antifluorite lithium telluride
functional: PBE
theoretical VBM–CBM gap: 2.5 eV

ordered W0.75Mo0.25S2 (Pm, #6)
functional: HSEsol
theoretical VBM–CBM gap: 0.0 eV
lab value: W0.75Mo0.25S2 (alloy, P63/mmc): optical gap = 1.9 eV (1 layer, reflectance contrast at room temperature)

ZnAl2S2Se2 (Cmm2, #35)
functional: r2SCAN
theoretical VBM–CBM gap: 2.6 eV

In8Te3Se3S2 (Pm), +2% biaxial strain in the (001) plane, other dimensions held
functional: LAK
theoretical VBM–CBM gap: 0.7 eV

rocksalt nickel(II) oxide
functional: rev-vdW-DF2
remark: not the ground state
theoretical VBM–CBM gap: 0.0 eV
lab value: band gap = 4.3 eV (rocksalt (cubic))

boron arsenide (Fm-3m, #225)
functional: PW91
theoretical VBM–CBM gap: 0.0 eV
lab value: BAs (cubic (zinc blende), F-43m): band gap = 1.82 eV (single crystal, 300 K, UV-visible absorption)

Ag2LiScCl6 (Fm-3m, #225)
functional: r2SCAN
theoretical VBM–CBM gap: 2.2 eV

Ga2AlPAs2 (Pm, #6), +2% biaxial strain in the (001) plane
functional: PBEsol
theoretical VBM–CBM gap: 0.8 eV